Simulation summary

compound & symmetry & case & lab value & functional & remark & volume per atom [A^3/atom] \\
\hline
CoHfSi4 & Amm2 & at 4 gigapascals & - & GGA-PBE & - & 13.8 \\
Cu2CaO2 & I4_1/amd & biaxially strained by +2% in the (001) plane & - & PET-OMat-S+D3(BJ) (machine-learned potential) & - & 13.1 \\
ordered PtS0.5Se1.5 & Cm & biaxially strained by -0.8% in the (100) plane & - & PBE+D3(BJ) & - & 19.1 \\
Ta4VN5 & P-6m2 & -1.6% biaxial strain in the (0001) plane & - & MACE-MPA-0 (machine-learned potential) & - & 10.3 \\
Rb3Bi & Fm-3m & at 2 GPa & - & PET-OMat-S (machine-learned potential) & - & 41.1 \\
ordered W0.5Mo0.5S1.75Se0.25 & P3m1 & - & - & GFN1-xTB (tight binding) & doubtful: it relaxed to a cell whose proportions differ from the given one's by over 8% & 17.5 \\
SnMoS4 & Cmmm & - & - & MACE-MPA-0 (machine-learned potential) & - & 21.6 \\
Cu3InO2 & R-3m & biaxially strained by +3.6% in the (0001) plane & - & r²SCAN & - & 16.1 \\
ZrCu & Cm & biaxially strained by -0.5% in the (001) plane & - & EAM (force field) & doubtful: it relaxed to a cell whose proportions differ from the given one's by over 8% & 18.1 \\
ordered In0.5Ga0.5As0.5P0.5 & R3m & - & - & DFT-LDA & - & 23.8 \\
ordered In0.4Ga0.2Al0.4P & R3m & uniaxial [1-100] strain of +2.4% & - & r²SCAN & - & 22.8 \\
zincblende ZnTe & - & biaxially strained by +1.5% in the (001) plane & unstrained ZnTe (F-43m): volume = 28.22 Å³/atom (diffraction) & bond-order (force field) & - & 27.7 \\